Computed values

* BaPbRu2O6 (#132): DFT (PBE) density of states within about 0.4 eV of the Fermi level 0.563 states/eV per atom, spin polarisation near the Fermi level -13.24 %, largest spin moment on one atom 0.829 μB
* Ba2LaTaO6 (#225): hybrid DFT (HSE06) calculated smallest direct gap 4.988 eV
* cesium manganese trichloride (#166), under uniaxial strain of +3% in the [1-100] direction: DFT (PBEsol) (remark: not the ground state) largest spin moment on one atom 4.424 μB, energy relative to the unstrained cell 1.977 meV/atom, uniaxial stress, positive in tension 0.837 GPa
* cubic perovskite cesium lead trichloride: DFT (PBEsol) calculated band gap 1.8 eV
* Nb2WMoSe8 (#25), ε_biax = -1% in the (010) plane: rev-vdW-DF2 density of states within about 0.4 eV of the Fermi level 0.564 states/eV per atom, energy relative to the unstrained cell 2.778 meV/atom, mean in-plane stress, positive in tension -2.109 GPa
* HgCdC2O6 (R-3), +4.5% biaxial strain in the (0001) plane: DFT (PBE) volume 13 Å³/atom
* LiBiHf2O6 (#123): revPBE calculated band gap 2.0 eV
* YNbSe4 (#187), constrained to the BiNbSe4 lattice: PBE+D3(BJ) calculated band gap 0.0 eV
* Li2TaNbO6 (#123): DFT (LDA) calculated smallest direct gap 2.082 eV
* MoSSe (#187), ε_biax = +2% in the (0001) plane: PBE+D3(BJ) mean electron mass 0.58 m_e
* HfTaC2 (P4/mmm): DFT (LDA) density of states within about 0.2 eV of the Fermi level 0.274 states/eV per atom, mean Fermi velocity 7.880 10⁵ m/s
* Ta3NbCo8 (R3m), spins ferromagnetic: RPBE net moment 0.2 μB/atom
* Zr2RuNb2N5 (#160): PET-OMAD-S (machine-learned potential) elastic constant C44 160.2 GPa
* ordered In0.8Al0.2Sb (#82): SevenNet-0 (machine-learned potential) energy of formation -0.1 eV/atom
* HfTi3O8 (P2), +3% biaxial strain in the (001) plane: r2SCANh calculated band gap 3.9 eV
* Ga5SbN4As2 (#156): DFT (r2SCAN) volume 15 Å³/atom
* HfSi5N8 (Pm): revPBE (remark: doubtful: it includes the strain energy of another functional's geometry) energy of formation -0.8 eV/atom
* YSc2InN4 (#139): DFT (PBEsol) volume 12 Å³/atom
* NiBrI, 2D sheet, constrained to the NiClI lattice: PBE+U (remark: doubtful) ionization energy 5.6 eV
* VNi4As2 (P42/mnm): DFT (PBE) largest spin moment on one atom 1.880 μB
* half-Heusler titanium nickel tin: PW91 Poisson's ratio (Hill average) 0.274, longitudinal speed of sound in a polycrystal 5.480 km/s, transverse speed of sound in a polycrystal 3.059 km/s, elastic Debye temperature 389.9 K; vs measured: Poisson's ratio = 0.271 (half-Heusler, polycrystal, RUS), Debye temperature = 417 K (calorimetric, low-temperature specific heat)
* BaSr2Sn3O6 (#5), ε_biax = -1.2% in the (001) plane: HSE03 calculated band gap 0.6 eV
* CuAlI4, 2D sheet, biaxial strain ε∥ = +0.5%: PBE+D3(BJ) (remark: doubtful) hole mass (harmonic mean over directions) 0.849 m_e
* wurtzite AlP (P63mc): DFT (r2SCAN) mean electron mass 0.32 m_e